Computed values

PBEsol run on ordered Mg0.4Cd0.4Hg0.2Se in C2, monoclinic finished: formation energy from the elements = -0.7 eV per atom
PET-OMat-S (machine-learned potential) run on Ti3V2Ge3 in P63/mcm, hexagonal, substitutional Fe on the vanadium site, substituted fraction x = 1/8 finished: substitution energy E_sub = 0.8 eV
PBEsol+D3 run on BiSbTe3 in C2/m, monoclinic, 2D form, 1L nanosheet finished: mh* (harmonic average over directions) = 0.688 mₑ
MACE-MPA-0 (machine-learned potential) run on FeB2 in Pnma finished: mean atomic volume = 7 Å³ per atom [measured: FeB2 (P6/mmm): volume 8.12 Å³/atom (diffraction)]